First-principles data

- tetragonal TiBe$_{12}$: r2SCAN volume 9 Å³ per atom
- Ta$_{3}$C in R$\bar{3}$m, no. 166: r2SCAN volume 15 Å³ per atom
- Mo$_{7}$SeF$_{48}$ in Im$\bar{3}$m, no. 229: HSE06+D3 volume 18 Å³ per atom
- matlockite-type PbIF: r²SCAN+rVV10 volume 26 Å³ per atom; vs lab value: volume = 26.33 Å³/atom (293 K, diffraction)
- Fe$_{5}$Zn$_{3}$ in Cmmm, no. 65: r2SCAN volume 12 Å³ per atom
- SrSb2 in P21/m: r²SCAN+rVV10 volume 32 Å³ per atom
- Na$_{2}$Zn$_{2}$O$_{3}$ in P4$_{3}$2$_{1}$2, no. 96: r2SCAN volume 13 Å³ per atom; vs lab value: Na2Zn2O3 (P21/c): volume = 12.91 Å³/atom (diffraction)
- Sr$_{7}$Mn$_{4}$GaSb$_{4}$O$_{24}$ in P1, no. 1: HSE06 volume 13 Å³ per atom
- Cu7In9S16 in I-4, no spin: r²SCANh volume 22 Å³ per atom
- Sc$_{7}$In$_{8}$NbF$_{48}$ in R$\bar{3}$, no. 148: PBE0 volume 17 Å³ per atom
- HgC$_{4}$N$_{2}$H$_{4}$Br$_{2}$ in C2/m, no. 12: r²SCAN+D4 volume 14 Å³ per atom; vs lab value: volume = 14.24 Å³/atom (100 K, diffraction)
- LiHg$_{2}$AlTe$_{4}$ in Pmn2$_{1}$, no. 31: r²SCAN+rVV10 volume 32 Å³ per atom
- HoIr in Pm$\bar{3}$m, no. 221: r2SCAN volume 19 Å³ per atom; vs lab value: volume = 19.36 Å³/atom (diffraction)
- Li2MgAl5 in I4/mmm: r2SCAN volume 17 Å³ per atom
- BaMg4Ge3 in P4/mmm: r2SCAN volume 23 Å³ per atom
- Ba$_{2}$Hf$_{3}$Nb$_{4}$O$_{18}$ in P2$_{1}$/c, no. 14: r2SCAN volume 14 Å³ per atom